DFT results

Within DFT-PBEsol, La2ScTe2S2 (space group I4/mmm) is found to have a cell volume per atom of 26.3 Å³ per atom.
Al4PAsSb2 (space group Cm) was studied in DFT-HSE06, where its cell volume per atom equals 25.2 Å³ per atom.
Be6Hg2Mg3ZnTe12 (space group Cm) was studied in DFT-HSE06, where its cell volume per atom equals 27.6 Å³ per atom.
Within DFT-PBEsol, Li3VS3Se (space group R3m) (remark: doubtful: two programs disagree under PBEsol) is found to have a cell volume per atom of 26.1 Å³ per atom.
In the lab, Cs3GaAs2 (P21/c) shows a volume of 40.30 Å³/atom (diffraction). Cs3GaAs2 (space group C2/c) was studied in PBEsol+D3(BJ), where its cell volume per atom equals 40.1 Å³ per atom.
Within DFT-PBEsol, LaRu2AlInB (space group P4mm) is found to have a cell volume per atom of 17.3 Å³ per atom.
Within r2SCAN+rVV10, Ti3Cu2In3 (space group P-62m) is found to have a cell volume per atom of 17.0 Å³ per atom.
BaCu2Ga5 (space group C2/m) was studied in PET-OMat-S (machine-learned potential), where its cell volume per atom equals 19.4 Å³ per atom.
MgZn2Te3 (space group Cc) was studied in PET-OMat-S (machine-learned potential), where its cell volume per atom equals 31.2 Å³ per atom.
PdAg5 (space group Cmmm) was studied in DFT-r2SCAN, where its cell volume per atom equals 16.8 Å³ per atom.
Zr7ScPb8 (space group Cm) was studied in DFT-r2SCAN, where its cell volume per atom equals 24.6 Å³ per atom.
KAuCl2 (space group C2/m) was studied in DFT-PBEsol, where its cell volume per atom equals 37.6 Å³ per atom.
Within B3LYP, KAg3ZrSe4 (space group P-43m) is found to have a cell volume per atom of 32.6 Å³ per atom.
Ru4IrPtNi2Al8 (space group Fmm2) was studied in DFT-r2SCAN, where its cell volume per atom equals 13.0 Å³ per atom.
ScIr2As2 (space group Fmmm) was studied in DFT-PBEsol, where its cell volume per atom equals 16.9 Å³ per atom.
Within r2SCAN+D3(BJ), TiSn2TaS8 (space group P2/m) is found to have a cell volume per atom of 21.6 Å³ per atom.
YAgTiS4 (space group Imma) was studied in PET-OMat-S (machine-learned potential), where its cell volume per atom equals 22.3 Å³ per atom.
Mg2In6Ga (space group Immm) was studied in MACE-MPA-0 (machine-learned potential), where its cell volume per atom equals 24.7 Å³ per atom.
MgSc4C2S (space group P-6m2) was studied in r2SCAN+D3(BJ), where its cell volume per atom equals 17.3 Å³ per atom.
Experiment gives UO3 (Pm-3m) a volume of 18.06 Å³/atom (diffraction). high-pressure uranium trioxide was studied in DFT-PBEsol, where its cell volume per atom equals 13.2 Å³ per atom.
MoIr5 (space group C2/m) was studied in PET-MAD-S 1.6 (machine-learned potential), where its cell volume per atom equals 14.4 Å³ per atom.
In the lab, Ag3Sn (Pmmn) shows a volume of 18.49 Å³/atom (diffraction). Ag3Sn (space group Cmcm) was studied in DFT-PBEsol, where its cell volume per atom equals 18.5 Å³ per atom.
Within DFT-r2SCAN, Cu2HfP2 (space group C2/m) is found to have a cell volume per atom of 15.2 Å³ per atom.
Sn5CdSe6 (space group C2/m) was studied in DFT-r2SCAN, where its cell volume per atom equals 26.7 Å³ per atom.